Simulation summary

[r2SCAN+rVV10] (211) LiInSi surface [#216] (remark: may be polar): surface energy per unit area = 1.04 J m⁻²
[r2SCAN, from the Fermi surface] Hf3TaC4 [#166]: average unscreened plasma frequency = 4.90 eV
[r²SCAN] Gd6WO12 [#148] (remark: without LO-TO splitting): highest-frequency Γ mode without LO–TO splitting = 784 cm^-1
[perturbation theory (r2SCAN)] GaGe2SbTe6 [#149]: clamped-ion permittivity ε_∞ used for AMSET transport calculations = 16.1
[r²SCAN] (132) Zn2GaSbSe2 surface [#44]: surface energy per unit area = 0.43 J m⁻²
[r2SCAN+DMFT at 600 K with no U on the anions, paramagnetic, from the conductivity under 0.5 eV] HfTi3N5 [#8]: DMFT plasma frequency from the optical conductivity below 0.5 eV = 3.03 eV
[Boltzmann equation in PET-MAD, on a structure that the potential relaxed and DFT didn't] Ag2InGaTe4 [#121], temperature: 300: wave-like tunneling fraction of κ_L at 300 K from the Boltzmann transport equation with a machine learning potential = 4.00 %, four-phonon scattering rate normalized to the total rate for heat-carrying phonons at 300 K (BTE with MLP force constants) = 23.0 %, phonon mean free path at 50% cumulative lattice thermal conductivity at 300 K (BTE, machine-learning potential) = 70.9 nm, lattice thermal conductivity κ_a at 300 K (Boltzmann transport, ML potential) = 2.34 W/m-K, bb component of the lattice thermal conductivity tensor at 300 K (BTE with MLIP force constants) = 2.34 W/m-K, lattice thermal conductivity along the c axis at 300 K (BTE, MLIP) = 1.99 W/m-K
[r²SCAN] LaGa2N3 [Cmc21]: calculated density = 6.34 g/cc, E_coh per atom = 4.91 eV per atom
[r²SCAN] WMn2B4 [#71]: magnetic moment per atom = 0.60 Bohr magnetons per atom
[Boltzmann equation in r2SCAN+U] murdochite (PbCu6O8), temperature: 300, grain: 50: mean fractional linewidth ⟨Γ/ω⟩ at T = 300 K from the r2SCAN+U phonon Boltzmann equation = 1.08 %, κ_C/(κ_P + κ_C) at T = 300 K (r2SCAN+U phonon BTE) = 1.80 %
[r²SCAN] (101) HfCuSi surface [#62]: workfunction = 4.58 eV
[r²SCAN] AgCuB2Se4 [P2221]: calculated density = 5.86 g/cc, E_compound − E_competing phases = 61 meV/atom, E_coh per atom = 3.80 eV per atom
[a learned potential, on a structure that the potential relaxed and DFT didn't] WRe6Pt [Amm2]: mean atomic volume of the structure optimised with a machine-learned potential and not with DFT = 14.74 Å^3/atom, ΔE_f with both energy and relaxation from an ML potential instead of DFT = -0.052 eV per atom, ML-potential decomposition energy (negative if stable, structure relaxed by the potential and not by DFT) = 63 meV/atom
[r2SCAN+rVV10] MgAs4 [#92]: shear modulus = 31 GPa, elastic modulus = 78 GPa
[optB86b-vdW] 2H-TaS2: mean atomic volume = 19.6 Å^3/atom [measured: volume 19.18 Å³/atom (diffraction)]
[r²SCAN] GaAl3As4 [#160]: bulk modulus = 75 GPa
[r²SCAN] Ta4CN3 [P-6m2]: electrical resistivity due to phonon scattering at 300 K in the direction of highest conductivity, calculated with r²SCAN = 19.54 μΩ cm, ratio of the largest to the smallest principal resistivity calculated with r2SCAN = 2.56, ρ_ph(77 K) from Ziman's formula with r2SCAN = 2.22 μΩ cm, temperature coefficient of the phonon-limited resistivity at 300 K in r2SCAN = 0.449 % per K, τ_Drude (300 K, r2SCAN) = 13.2 fs, ħω_p (r²SCAN) = 3.89 eV
[a learned potential, on a structure that the potential relaxed and DFT didn't] Al15Si4 [#220]: mean atomic volume of the structure optimised with a machine-learned potential and not with DFT = 16.01 Å^3/atom, ΔE_f with both energy and relaxation from an ML potential instead of DFT = 0.168 eV per atom, ML-potential decomposition energy (negative if stable, structure relaxed by the potential and not by DFT) = 168 meV/atom
[Boltzmann equation in PET-OMat, on a structure that the potential relaxed and DFT didn't] Ba2FeSbO6 [#225], temperature: 300, grain: 50: mean phonon thermal conductivity κ_ph at 300 K and 50 nm grain size from the Boltzmann transport equation with a machine-learned interatomic potential = 3.55 W/m-K
[r²SCAN] Ca2YN2 [#164]: shear modulus = 24 GPa, elastic modulus = 64 GPa
[r2SCAN+rVV10] Sn3Te2Se [#156]: E_form = -0.33 eV per atom
[r²SCAN] Sr2EuMgSi2O8 [#14]: mean atomic volume = 12.8 Å^3/atom
[r2SCAN+rVV10] PtSiS [#198], temperature: 300: phonon thermal conductivity κ_ph in the direction where it is highest, from the Boltzmann equation with r2SCAN at 300 K = 45.04 W/m-K, κ_L (avg., isotopically pure, 300 K, r2SCAN-BTE) = 46.27 W/m-K, four-phonon scattering fraction for heat-carrying modes at 300 K from the Boltzmann transport equation with r2SCAN = 4.1 %, MFP below which phonons contribute 50% of κ_lat at 300 K (r²SCAN, BTE) = 269.4 nm, κ_L along a at 300 K (BTE, r2SCAN) = 45.04 W/m-K, lattice thermal cond. κ_latt ∥ b (T = 300 K, r2SCAN, Boltzmann eq.) = 45.04 W/m-K
[PBEsol, with independent particles] DyLu3Hg4 [#229], gap: HSE06: thickness for OD 3 at 193 nm = 56 nm, index of refraction of the film at 193 nm = 1.32, k (film, λ = 193 nm) = 1.97